First-principles data

In experiments on RuSe2 (Pa-3), the volume is 17.42 Å³/atom (diffraction). We ran LDA on RuSe<sub>2</sub> in P-3m1 and found that its cell volume per atom is 18.7 Å3/atom. Experiment gives Nb (Im-3m) a volume of 18.07 Å³/atom (diffraction). When bcc Nb is calculated with CHGNet 0.3.0 (machine-learned potential), the cell volume per atom is 18.5 Å3/atom. We ran GGA-PBEsol on Pb<sub>3</sub>SeTe<sub>2</sub> in P-6m2 and found that its bulk modulus B<sub>0</sub> is 46 GPa. When Y<sub>2</sub>GaIn<sub>2</sub>As in Amm2 (at 1.5 GPa) is calculated with LDA, the cell volume per atom is 21.3 Å3/atom. We ran PBE+D3 on Cs<sub>2</sub>SnI<sub>6</sub> double perovskite (-0.5% biaxial strain in the (110) plane) (remark: without LO-TO splitting) and found that its maximum zone-center phonon frequency (no LO-TO splitting) is 145 cm-1. We ran SCAN on KMoS2 in P-1 (remark: doubtful) and found that its harmonic average of the effective mass of holes over crystal directions is 2.581 m0. When ReSTe in P6<sub>3</sub>mc is calculated with PBE+D3(BJ) (remark: without LO-TO splitting), the maximum zone-center phonon frequency (no LO-TO splitting) is 379 cm-1. We ran GGA-PBEsol on FeCoCuPb in F-43m and found that its cell volume per atom is 14.0 Å3/atom. When Sc3Ga2AlN6 in Cm is calculated with GGA-PBEsol, the density is 4.297 g/cm^3, the average nearest-neighbour interatomic distance is 1.962 Å, the lattice parameter along the a axis is 11.66 Å, the unit cell dimension b is 3.347 Å, the unit-cell edge length c is 7.736 Å and the β angle of the conventional unit cell is 99.26 °. We ran GGA-PBE on LiICl<sub>2</sub> in R-3m and found that its CBM effective mass is 1.89 m0. When Sc<sub>5</sub>In<sub>2</sub>N<sub>7</sub> in C2/m (+0.8% biaxial strain in the (010) plane) is calculated with GGA-PBEsol, the longest Sc–X distance (X = first-shell neighbor) is 2.288 Å and the out-of-plane strain normal to (010) is -0.398 %. We ran LDA on YScAlN<sub>3</sub> in P3m1 (-1.2% uniaxial strain along [1-100]) (remark: without LO-TO splitting) and found that its maximum zone-center phonon frequency (no LO-TO splitting) is 677 cm-1. We ran BLYP on TiWN<sub>2</sub> in Pmm2 and found that its cell volume per atom is 10.3 Å3/atom. When RuAl<sub>2</sub>B<sub>6</sub> in R-3m is calculated with GGA-PBE, the N(E) within ~0.2 eV of E<sub>F</sub> is 0.446 states/eV per atom. When GeNbCSn in Pmm2 (at 4.5 GPa) is calculated with GGA-PBEsol, the cell volume per atom is 18.5 Å3/atom. We ran GGA-PBE on Cr<sub>7</sub>MoN<sub>8</sub> in Cm (+1.5% biaxial strain in the (001) plane) (remark: doubtful) and found that its cell volume per atom is 8.6 Å3/atom. In the lab, HgSe (F-43m) shows a highest zone-centre phonon of 133 cm⁻¹ (90 K, Raman scattering). When zinc-blende HgSe is calculated with GGA-PBEsol (remark: without LO-TO splitting), the maximum zone-center phonon frequency (no LO-TO splitting) is 125 cm-1. We ran r²SCAN on ZrPb<sub>2</sub>O<sub>6</sub> in C222 (at 1.5 GPa) and found that its theoretical VBM–CBM gap is 2.20 eV. As measured, NiWO4 (P2/c) has an ordered moment of 2.25 μB (for Ni, by neutron diffraction, on a single crystal). When wolframite-type NiWO<sub>4</sub> (spins alternating (100) planes) is calculated with GGA-PBE, the maximum site-projected spin moment is 1.510 Bohr magnetons and the energy with respect to the ferromagnetically initialized state is -30.94 meV per Ni atom. Experiment gives unstrained SrCl2 (Fm-3m) a volume of 28.30 Å³/atom (diffraction). When cubic SrCl<sub>2</sub> (-2% biaxial strain in the (001) plane) is calculated with CHGNet 0.3.0 (machine-learned potential), the cell volume per atom is 28.4 Å3/atom. When BaCaSn<sub>2</sub>O<sub>6</sub> in P4/mmm is calculated with GGA-PBE (remark: doubtful), the harmonic average of the effective mass of holes over crystal directions is 1.722 m0. We ran r²SCAN on Zr<sub>2</sub>WVO<sub>8</sub> in Cmmm (-1% biaxial strain in the (001) plane) and found that its N(E) within ~0.4 eV of E<sub>F</sub> is 0.313 states/eV per atom, its spin polarization near the Fermi level is 70.22 %, its maximum site-projected spin moment is 1.909 Bohr magnetons, its elastic strain energy is 2.693 meV/atom and its mean in-plane stress σ<sub>∥</sub> (positive = tensile) is -3.492 GPa. As measured, NiF2 (P42/mnm) has an ordered moment of 2 μB (rutile, for Ni). We ran optB86b-vdW on rutile NiF<sub>2</sub> and found that its maximum site-projected spin moment is 1.599 Bohr magnetons. We ran optB88-vdW on PbMgS<sub>2</sub> in R3m and found that its CBM effective mass is 0.55 m0.